cubic zinc(II) sulfide (shear strain of +1.5% between the [110] and [001] directions) was studied in MACE-MPA-0 (machine-learned potential) (remark: without LO-TO splitting), where its highest optical phonon frequency at Γ equals 253 cm-1. In experiments on unstrained ZnS (F-43m), the highest zone-centre phonon is 277.5 cm⁻¹ (16 K, Raman scattering). Ge7Si (Pmm2) (+3% biaxial (100) strain at constant perpendicular cell length) was studied in PBE, where its E_strain equals 19.02 meV per atom and its average in-plane stress (tensile positive) equals 3.984 GPa. Within PBE, Ge3Si (P3m1) (uniaxially strained by -1% along [0001]) is found to have an E_strain of 1.135 meV per atom and a uniaxial stress (+ tensile, − compressive) of -1.574 GPa. MgB2I8 (P-3m1) was studied in optB88-vdW, where its mh* (harmonic average over directions) equals 1.341 m₀. rubidium fluoride (F-43m) was studied in PBE, where its relative permittivity εr (electronic contribution, averaged over directions) equals 1.798, its static refractive index n(0) averaged over directions equals 1.341 and its birefringence n∥ − n⊥ relative to the optic axis equals 0.000. As measured, RbF (Fm-3m) has an electronic permittivity of 1.93 (square of refractive index) and a refractive index of 1.388 (at 2000 nm). Within r2SCAN, rutile ruthenium oxide (remark: without LO-TO splitting) is found to have a highest optical phonon frequency at Γ of 711 cm-1. Experiment gives it a highest zone-centre phonon of 716 cm⁻¹ (rutile, single crystal, B2g, highest of Raman-active modes only, Raman scattering). Cr2Ag5O6 (P-31m) was studied in PBE+U, where its largest atomic spin magnetic moment equals 2.860 μ_B. Within CHGNet 0.3.0 (machine-learned potential), HfMoTi2O8 (Cmmm) (remark: without LO-TO splitting) is found to have a highest optical phonon frequency at Γ of 703 cm-1. Within PBE, AuGaO2 (P3m1) (on the lattice of AgGaO2) is found to have a Fermi-surface average of vF of 1.311 10⁵ m/s. TaWC (P3m1) was studied in SevenNet-l3i5 (machine-learned potential), where its V/N equals 13.5 Å3/atom. Within PBE+D3(BJ), gallium monophosphide (shear strain of +3% between the [110] and [001] directions) (remark: without LO-TO splitting) is found to have a highest optical phonon frequency at Γ of 366 cm-1. Measurements on unstrained GaP (F-43m) find a highest zone-centre phonon of 364.8 cm⁻¹ (far-infrared ellipsometry). Within PBEsol, KLaHf2Se6 (P4/mmm) is found to have a ΔHf of -1.34 eV per atom.